Calculated properties

* Cd3Zn5S4Se4 (space group P3m1, no. 156), neutral V_Cd (site 2 of 3), pure-element reservoirs, 48-atom supercell: N12 (remark: doubtful: it includes the strain energy of another functional's geometry) formation energy 2.76 eV
* Na2Mn3Cl8 (space group R-3m, no. 166): PBEsol+U computed widest gap in the density of states around E_F 4.028 eV, computed energy separation between the highest filled and lowest empty states 4.028 eV
* hafnium diantimonide (space group P4/nmm, no. 129): OFR2 average volume per atom 23.7 Å³ per atom; vs observed: HfSb2 (Pnnm): volume = 24.00 Å³/atom (diffraction)
* Al2BAs3, (010) slab, ~11 Å thick, indexed on the ordered crystal's axes: GGA-PBEsol cell parameter a 3.757 Å, cell length b 5.468 Å, average nearest-neighbor distance ⟨d_NN⟩ 2.225 Å, out-of-plane distance between the outermost atoms 9.619 Å